Simulation summary

Task: estimate the BEEF-vdW result for monoclinic Hf3Te2Se [C2/m] (at the lattice parameters of Ti3Te2Se).
Answer: density of states N(E) averaged over approximately EF ± 0.4 eV 0.663 states/eV per atom

Task: estimate the AM05 result for tetragonal ordered Zr0.8Ti0.2In [P4/mmm].
Answer: calculated electronic band gap 0.00 eV

Task: estimate the r²SCAN result for NbO2 [Fm-3m].
Answer: cell volume per atom 10.2 A^3/atom
When NbO2 (I41/a) is measured, the volume is 11.69 Å³/atom (diffraction).

Q: What does GGA-PBEsol give for triclinic C6H28N6S6Ge2 [P-1]?
A: The formation energy is -0.33 eV per atom.

Task: estimate the HSE06+BSE result for A-type Y2O3 [P-3m1] (-3.6% [1-100] uniaxial strain).
Answer: refractive index at λ = 589 nm from the Bethe–Salpeter equation 2.161
In experiments on unstrained Y2O3 (Ia-3), the refractive index is 1.914 (ceramic, at 587.6 nm).

Task: estimate the HSE06+BSE result for orthorhombic C3H5N3O8 [Cmc21] (external pressure of 8 GPa).
Answer: binding energy Eb of the lowest-energy direct exciton 3.795 eV and photon energy of the first optically allowed exciton resonance 4.414 eV

Q: What does r²SCAN+D3(BJ) give for monoclinic C6H6IN [P21/m] (remark: doubtful)?
A: The average electron effective mass is 4.81 m0.

Q: What does GFN1-xTB (tight binding) give for orthorhombic Ga6P4SbAs [C222] (at the lattice parameters of In6P4SbAs)?
A: The bulk modulus K is 28 GPa.

Q: What does r²SCAN+rVV10+SOC give for monoclinic ordered BiSe1.5S0.5 [Cm] (remark: doubtful: it includes the strain energy of another functional's geometry)?
A: The formation energy is -0.28 eV per atom.

Q: What does GGA-PBEsol give for tetragonal Fe2NiPd [P4/nmm]?
A: The ρ is 9.574 g/cc, the mean nearest-neighbor separation is 2.504 Å, the cell parameter a is 2.576 Å, the cell parameter along the c axis is 14.47 Å and the mean Fe-site bond distance (CN = 12) is 2.551 Å.

Task: estimate the GGA-PBEsol result for hexagonal Cu10AlCo [P-62m] (remark: doubtful).
Answer: index of refraction at 589 nm 1.790

Q: What does r²SCAN+D3(BJ) give for monoclinic ZrSeS4 [P2/m]?
A: The calculated electronic band gap is 1.05 eV.

Q: What does GGA-PBEsol give for Li2SnF6 [R3]?
A: The C33 is 54.95 GPa, the C44 is 16.69 GPa, the νH is 0.253, the longitudinal wave velocity of the polycrystalline aggregate is 4.032 km/s, the polycrystalline transverse sound velocity is 2.319 km/s and the ΘD (elastic) is 334.9 K.

Task: estimate the GGA-PBEsol result for trigonal PtTl2F6 [P-3m1] (+3% [1-100] uniaxial strain) (remark: doubtful: two programs disagree under PBEsol).
Answer: Im(ñ) at 193 nm 1.112

Q: What does DFT-LDA give for orthorhombic ordered Mg0.5Hg0.5Te [Fdd2]?
A: The cell volume per atom is 33.2 A^3/atom.

Task: estimate the SCAN+rVV10 result for Cs2Rh2NiS4 [Fmmm].
Answer: maximum atom-resolved spin moment 0.711 Bohr magnetons